Within HSE06 hybrid DFT, Se substituting for Sb (site 1 of 2) in In4P3Sb (P1) (1 in 4) is found to have a theoretical widest band gap in the vicinity of the Fermi level of 0.387 eV and a theoretical energy gap between occupied and unoccupied states of 0.000 eV. Bi_Sn in orthorhombic La2SnO5 (Pbam, no. 55) (substituted fraction x = 1/4) was studied in DFT-LDA, where its theoretical widest band gap in the vicinity of the Fermi level equals 1.755 eV and its theoretical energy gap between occupied and unoccupied states equals 0.000 eV. Sc2ZnO4 (Fd-3m) was studied in LDA (VWN), where its theoretical widest band gap in the vicinity of the Fermi level equals 2.941 eV and its theoretical energy gap between occupied and unoccupied states equals 2.941 eV. Rb_Ba in rhombohedral Ba3W2O9 (R-3c, no. 167) (substituted fraction x = 1/6) was studied in GGA-PBEsol, where its theoretical widest band gap in the vicinity of the Fermi level equals 3.566 eV and its theoretical energy gap between occupied and unoccupied states equals 0.000 eV. Neutral Cu_i in monoclinic LaAuO3 (P21/m, no. 11) (30-atom supercell) was studied in HSE06 hybrid DFT, where its theoretical widest band gap in the vicinity of the Fermi level equals 1.733 eV, its theoretical energy gap between occupied and unoccupied states equals 1.733 eV, its cell spin magnetic moment equals 1 μ_B and its maximum spin magnetic moment on a single atom equals 0.475 μ_B. Within HSE06 hybrid DFT, Sn substituting for Al (site 3 of 3) in In2GaAl3N6 (Pm) (1 in 6) is found to have a theoretical widest band gap in the vicinity of the Fermi level of 1.802 eV and a theoretical energy gap between occupied and unoccupied states of 0.000 eV. A neutral Zn vacancy in Mg3ZnO4 (Imm2) (32-atom cell) was studied in HSE06 hybrid DFT, where its theoretical widest band gap in the vicinity of the Fermi level equals 3.324 eV, its theoretical energy gap between occupied and unoccupied states equals 0.279 eV, its cell spin magnetic moment equals 2 μ_B and its maximum spin magnetic moment on a single atom equals 0.404 μ_B. Within HSE03, KLiSO4 (P63) is found to have a theoretical widest band gap in the vicinity of the Fermi level of 6.924 eV and a theoretical energy gap between occupied and unoccupied states of 6.924 eV. Within DD-r2SCANH, Na_Sr in monoclinic Sr2VPO7 (Cm, no. 8) (substituted fraction x = 1/6) is found to have a theoretical widest band gap in the vicinity of the Fermi level of 4.899 eV, a theoretical energy gap between occupied and unoccupied states of 1.644 eV, a cell spin magnetic moment of 1 μ_B and a maximum spin magnetic moment on a single atom of 0.467 μ_B. Within HSE06 hybrid DFT, hexagonal ZnTe (P6422, no. 181) is found to have a theoretical widest band gap in the vicinity of the Fermi level of 1.291 eV and a theoretical energy gap between occupied and unoccupied states of 1.291 eV. Measurements on ZnTe (F-43m) find a band gap of 2.26 eV. Neutral Va_Sb (8-fold site) in tetragonal Zr3Pt4Sb4 (I-42m, no. 121) (33-atom supercell) was studied in HSE06 hybrid DFT (remark: doubtful: the moment doesn't fit the electron count, so bands are partly filled on this k-mesh), where its theoretical widest band gap in the vicinity of the Fermi level equals 0.355 eV, its theoretical energy gap between occupied and unoccupied states equals 0.000 eV, its cell spin magnetic moment equals 0.501 μ_B and its maximum spin magnetic moment on a single atom equals 0.053 μ_B. Neutral He_i in trigonal KAgZrF6 (P312, no. 149) (27-atom supercell) was studied in GGA-PBEsol, where its theoretical widest band gap in the vicinity of the Fermi level equals 3.392 eV and its theoretical energy gap between occupied and unoccupied states equals 3.392 eV. Within BEEF-vdW, monoclinic Cd4Zn4S7Te (Pm, no. 6) is found to have a theoretical widest band gap in the vicinity of the Fermi level of 0.492 eV and a theoretical energy gap between occupied and unoccupied states of 0.492 eV. Mg_Zn in cubic ZnO2 (substituted fraction x = 1/16) was studied in HSE06 hybrid DFT, where its theoretical widest band gap in the vicinity of the Fermi level equals 4.583 eV and its theoretical energy gap between occupied and unoccupied states equals 4.583 eV. Experiment gives ZnO2 (Pa-3) a band gap of 4.6 eV (nanostructure, optical absorption). Neutral Va_Sc (site 2 of 2) in triclinic Sc2ZnVO6 (P1, no. 1) (30-atom supercell) was studied in r2SCAN+D3(BJ), where its theoretical widest band gap in the vicinity of the Fermi level equals 2.316 eV and its theoretical energy gap between occupied and unoccupied states equals 2.316 eV. Within DD-r2SCANH, rhombohedral Sb2Se2Te (R-3m, no. 166) is found to have a theoretical widest band gap in the vicinity of the Fermi level of 0.608 eV and a theoretical energy gap between occupied and unoccupied states of 0.608 eV. Within DFT-LDA, neutral Va_Al (site 4 of 8) in monoclinic Al8PAs5Sb2 (Cm, no. 8) (32-atom supercell) is found to have a theoretical widest band gap in the vicinity of the Fermi level of 0.619 eV and a theoretical energy gap between occupied and unoccupied states of 0.000 eV. Mn_Zn (4-fold site) in ordered inverse spinel Zn2TiO4 (substituted fraction x = 1/8) was studied in GW (G0W0 from r2SCAN), where its theoretical widest band gap in the vicinity of the Fermi level equals 3.702 eV and its theoretical energy gap between occupied and unoccupied states equals 3.702 eV. As measured, undoped Zn2TiO4 (cubic inverse spinel, Fd-3m) has an optical gap of 3.56 eV (direct Tauc plot, phase assigned within multiphase powder, diffuse reflectance Tauc plot). A neutral Hg-on-Cd antisite (next to 3 S and 1 Te) in Cd4HgS3Te2 (Cm) (30-atom cell) was studied in PBEsol0, where its theoretical widest band gap in the vicinity of the Fermi level equals 0.898 eV and its theoretical energy gap between occupied and unoccupied states equals 0.898 eV. Neutral Se_i in trigonal RbAg3Se2 (P-3m1, no. 164) (36-atom supercell) was studied in RS-DDH (remark: doubtful: the run may have ended in a false, metastable or unconverged electronic or spin state), where its theoretical widest band gap in the vicinity of the Fermi level equals 1.790 eV, its theoretical energy gap between occupied and unoccupied states equals 0.000 eV, its cell spin magnetic moment equals 0.500 μ_B and its maximum spin magnetic moment on a single atom equals 0.165 μ_B. Within HSE06 hybrid DFT, Te_In in monoclinic InNbO4 (substituted fraction x = 1/4) is found to have a theoretical widest band gap in the vicinity of the Fermi level of 2.587 eV, a theoretical energy gap between occupied and unoccupied states of 0.000 eV, a cell spin magnetic moment of 1 μ_B and a maximum spin magnetic moment on a single atom of 0.186 μ_B. monoclinic Ga4AsSb3 (Cm, no. 8) was studied in evGW0@r2SCAN, where its theoretical widest band gap in the vicinity of the Fermi level equals 0.705 eV and its theoretical energy gap between occupied and unoccupied states equals 0.705 eV. As measured, GaAs0.25Sb0.75 (alloy, F-43m) has a band gap of 0.68 eV (polycrystal, 300 K, optical). Neutral Va_O (2-fold site) in rhombohedral NaBiHf2O6 (R3, no. 146) (40-atom supercell) was studied in HISS, where its theoretical widest band gap in the vicinity of the Fermi level equals 2.437 eV and its theoretical energy gap between occupied and unoccupied states equals 2.437 eV. Within HSE06 hybrid DFT, BeZnSe2 (Cm) is found to have a theoretical widest band gap in the vicinity of the Fermi level of 3.494 eV and a theoretical energy gap between occupied and unoccupied states of 3.494 eV.